Computed values

With r2SCAN, we obtain for Na2MnSnS4 (space group No. 82) (+2% (001) biaxial strain) a largest normal-mode wavenumber at the simulation cell's Brillouin-zone center of 354.0 cm^-1, a maximum site-projected spin moment of 4.335 μ_B, a strain energy E_s of 1.201 meV atom⁻¹ and a ⟨σ_∥⟩ (tension positive) of 0.406 GPa.

With HSE06, we obtain for MgCrCl6 (space group No. 148) a second-order elastic constant C44 of 23.32 GPa, a maximum site-projected spin moment of 2.196 μ_B, a polycrystalline Poisson's ratio ν (Hill average) of 0.217, a longitudinal sound velocity v_l (polycrystalline) of 4.466 km/s, a v_t (polycrystal) of 2.685 km/s and a θ_D^el of 315.5 K.

With r2SCAN, we obtain for LuPd2Ag (space group No. 123) an average volume per atom of 17.2 Å³/atom.

With HSE06+D3(BJ), we obtain for InGa7Se6S2 (space group No. 156) (at a pressure of 1 GPa) a calculated electronic band gap of 1.79 eV.

Calculations on Ti6HfAl (space group No. 187) with PBEsol yield a density of states N(E) averaged over approximately E_F ± 0.4 eV of 1.122 states/eV per atom, a G_VRH of 43.62 GPa, a VRH Young's modulus of 116.3 GPa, a largest normal-mode wavenumber at the simulation cell's Brillouin-zone center of 285.3 cm^-1, an E_mix (ref. Ti3Al and Ti3Hf, both P63/mmc) of 63.71 meV atom⁻¹ and a polycrystalline Poisson's ratio ν (Hill average) of 0.333.

Calculations on MgHgO2 (space group No. 194) with r2SCAN (remark: doubtful: two programs disagree under PBEsol) yield a lowest zone-center optical phonon frequency (negative if imaginary) of 19.83 cm^-1.

Calculations on CsMgAuSe2 (space group No. 13) with SevenNet-l3i5 (machine-learned potential) yield a ΔE_f of -0.99 eV/atom.

Calculations on TiNiCuAl (space group No. 216) (+0.5% (001) biaxial strain) with HSE06 yield a lowest zone-center optical phonon frequency (negative if imaginary) of 129.6 cm^-1.

With PBEsol, we obtain for CsCdP (space group No. 194) (remark: without LO-TO splitting) a highest phonon wavenumber at q = 0 (without LO–TO splitting) of 269 cm^-1.

Calculations on A15 V3Ge (space group Pm-3n) with LDA yield a density of states N(E) averaged over approximately E_F ± 0.2 eV of 1.579 states/eV per atom.

Calculations on Cu2In2SnSb (space group No. 115) with MACE-MPA-0 (machine-learned potential) yield an average volume per atom of 22.9 Å³/atom.

Calculations on PtSe (space group No. 160) with HSE06 yield a density of states N(E) averaged over approximately E_F ± 0.2 eV of 0.348 states/eV per atom.

Calculations on Ba2HfPdO6 (space group No. 225) with PBEsol+DMFT yield a largest long-lived d-shell local moment in the paramagnetic state of 0.019 μ_B and a highest instantaneous on-site magnetic moment of the d electrons of 1.102 μ_B.

Calculations on Sc2AgGa3 (space group No. 156) (at the lattice parameters of Sc2CuGa3) with r²SCAN+rVV10 yield a density of states N(E) averaged over approximately E_F ± 0.2 eV of 0.252 states/eV per atom.

With PET-OMAD-S (machine-learned potential), we obtain for 8H-SiC (+3% strain applied along the [1-100] axis) an average volume per atom of 10.6 Å³/atom. Experimentally, unstrained SiC (8-layer polytype, P63mc) has a volume of 10.34 Å³/atom (diffraction).

Calculations on orthorhombic MgSiN2 (space group Pna21) (+0.75% biaxial strain in the (100) plane) with r2SCAN yield a lowest zone-center optical phonon frequency (negative if imaginary) of 222.8 cm^-1, a mean electronic dielectric constant ε_∞ of 4.091 and a direction-averaged n(0) of 2.022.

With HSE06, we obtain for RuGe2 (space group C2/m) (-0.5% uniaxial strain along [100]) (remark: doubtful) a calculated electronic band gap of 0.24 eV.

With revPBE0, we obtain for Cd4Zn2SeS3Te2 (space group No. 5) (-4.5% (001) biaxial strain) a calculated electronic band gap of 2.23 eV.

Calculations on VCrNbC3 (space group No. 5) with PBEsol yield a cell parameter a of 5.208 angstrom, a b of 8.891 angstrom, a unit-cell edge length c of 2.999 angstrom, a ρ of 6.785 g/cm3, an average nearest-neighbor distance of 2.069 angstrom and a mean Cr–neighbor distance (6 nearest neighbors) of 2.093 angstrom.

With r2SCAN, we obtain for CrMn2Ni (space group No. 225) (+2.4% (001) biaxial strain) a magnetization M of 3.00 Bohr magnetons per atom.

Calculations on SrTa2Si2C (space group No. 123) with SOGGA11 yield a lowest zone-center optical phonon frequency (negative if imaginary) of 111.6 cm^-1.

With PBEsol, we obtain for CsInW2O8 (space group No. 164) (remark: without LO-TO splitting) a highest phonon wavenumber at q = 0 (without LO–TO splitting) of 999 cm^-1.

Calculations on Ba2SeH2 (space group P-3m1) with r²SCAN+D4 yield a ΔE_f of -1.32 eV/atom.

With r2SCAN, we obtain for Ti2VW (space group Fm-3m) a density of states N(E) averaged over approximately E_F ± 0.2 eV of 1.110 states/eV per atom, a mean magnitude of the group velocity on the Fermi surface of 3.516 10⁵ m/s, a spin polarization near the Fermi level of 3.02 % and a maximum site-projected spin moment of 2.149 μ_B.

Calculations on Mg2SnGeO6 (space group No. 12) with WC (remark: doubtful: it includes the strain energy of another functional's geometry) yield an E_mix (ref. MgGeO3 and MgSnO3, both Cmcm) of 11.84 meV atom⁻¹.

Calculations on Sr3Ti2ZrO9 (space group No. 164) with rigid-ion Morse (force field) yield a bulk modulus K of 170 GPa.

Calculations on GaAl5Sb6 (space group No. 115) with PBEsol (remark: without LO-TO splitting) yield a highest phonon wavenumber at q = 0 (without LO–TO splitting) of 335 cm^-1.

Calculations on FePt2Ni (space group No. 123) with MACE-MPA-0 (machine-learned potential) yield an average volume per atom of 13.8 Å³/atom.

Calculations on SrMgZnGa2 (space group No. 119) (+0.75% (110) biaxial strain) with r2SCAN yield a calculated electronic band gap of 0.00 eV.

Calculations on Cd6SnO8 (space group No. 225) with LC-ωPBE yield a calculated lowest direct bandgap of 6.619 eV.

With HSE06+D3(BJ), we obtain for As4Se3SCl4 (space group Cm) a conduction-band effective mass of 0.46 m_0.

Calculations on Ta3P5 (space group No. 63) (-1.5% (010) biaxial strain) with HISS+SOC yield a density of states N(E) averaged over approximately E_F ± 0.4 eV of 0.409 states/eV per atom, a strain energy E_s of 4.205 meV atom⁻¹ and a ⟨σ_∥⟩ (tension positive) of -2.533 GPa.